wurtzite boron monophosphide, biaxially strained by +0.75% in the (11-20) plane by GFN1-xTB (tight binding) -> volume 12.1 Å³/atom; vs lab value: unstrained BP (F-43m): volume 11.77 Å³/atom (diffraction)
inverse Heusler Mn2RuSn by SevenNet-l3i5 (machine-learned potential) -> lowest optical phonon at the zone centre (negative if imaginary) 140.0 cm⁻¹
CdMg4S2Te3 (space group Cm) by HSE06 hybrid DFT -> calculated band gap 2.47 eV
ordered MgAs0.5P3.5 (space group P1) by r2SCAN+D3(BJ) -> volume 19.8 Å³/atom
NdCuSi (space group P6_3/mmc) by HSE06 hybrid DFT -> volume 20.2 Å³/atom; vs lab value: volume 20.01 Å³/atom (diffraction)
Au4Al3 (space group I4/mmm) by SevenNet-0 (machine-learned potential) (remark: without LO-TO splitting) -> top optical phonon 308 cm-1
shirokshinite (KNaMg2Si4O10F2), -3% [100] uniaxial strain by r2SCAN meta-GGA -> lattice constant a 5.133 Å, lattice constant b 9.175 Å, lattice constant c 10.24 Å, density 2.943 g/cm³, mean distance to the nearest neighbour 1.784 Å, shortest distance from Si to its first shell of neighbours 1.584 Å
InGa3Al2P6 (space group P3m1) by DFT (PBEsol) -> lowest optical phonon at the zone centre (negative if imaginary) 42.97 cm⁻¹
TiAg (space group Pm-3m) by TPSS -> volume 17.3 Å³/atom; vs lab value: TiAg (P4/mmm): volume 17.17 Å³/atom (diffraction)
Ta3Ge4Si2 (space group C222) by SCAN -> density of states within about 0.2 eV of the Fermi level 0.335 states/eV per atom
ordered Ge0.2Si0.8 (space group C2/m) by PET-OMat-S (machine-learned potential) -> volume 21.0 Å³/atom
Al3As2Sb (space group I-4m2) by r2SCAN meta-GGA (remark: doubtful) -> mean electron mass 0.34 m_e
ScWN3 (space group R3c) by DFT (PBEsol) (remark: doubtful) -> hole mass (harmonic mean over directions) 0.772 m_e
AlSiTe3 (space group C2/m), biaxially strained by +1% in the (001) plane by HSE06 hybrid DFT -> calculated band gap 1.71 eV
BaYB2O6 (space group R-3) by SevenNet-0 (machine-learned potential) -> elastic constant C44 20.19 GPa, Poisson's ratio (Hill average) 0.344, longitudinal speed of sound in a polycrystal 4.948 km/s, transverse speed of sound in a polycrystal 2.416 km/s, elastic Debye temperature 328.8 K
AlInN2 (space group Pmc21) by DFT-LDA -> volume 12.4 Å³/atom
MgSn5 (space group P-6m2) by DFT (PBEsol) -> energy of formation -0.03 eV/atom
Pt3Cd2Cu (space group P-3m1) by DFT-LDA -> density of states within about 0.2 eV of the Fermi level 0.529 states/eV per atom
kesterite copper zinc tin selenide (space group I-4), at 3 GPa by HSE06 hybrid DFT -> calculated band gap 0.90 eV; vs lab value: Cu2ZnSnSe4 (kesterite, I-4) at ambient pressure: band gap 1.0 eV (approximate value)
Rb2ThAu2Te4 (space group C2/m) by DFT (PBEsol) -> shear modulus (Hill average) 8.32 GPa, Young's modulus (Hill average) 21.61 GPa, Poisson's ratio (Hill average) 0.299, longitudinal speed of sound in a polycrystal 2.035 km/s, transverse speed of sound in a polycrystal 1.090 km/s, elastic Debye temperature 111.4 K
CaAl2Se4 (space group I-4) by HSE06 hybrid DFT -> lowest optical phonon at the zone centre (negative if imaginary) 74.13 cm⁻¹
LiRbNa2S2 (space group P4mm) by MS2 -> energy of formation -1.07 eV/atom
CaMgBiH (space group P4/nmm) by rSCAN -> calculated band gap 0.38 eV
LiMgGaO3 (space group Imm2) by rSCAN (remark: doubtful: it includes the strain energy of another functional's geometry) -> energy of formation -2.49 eV/atom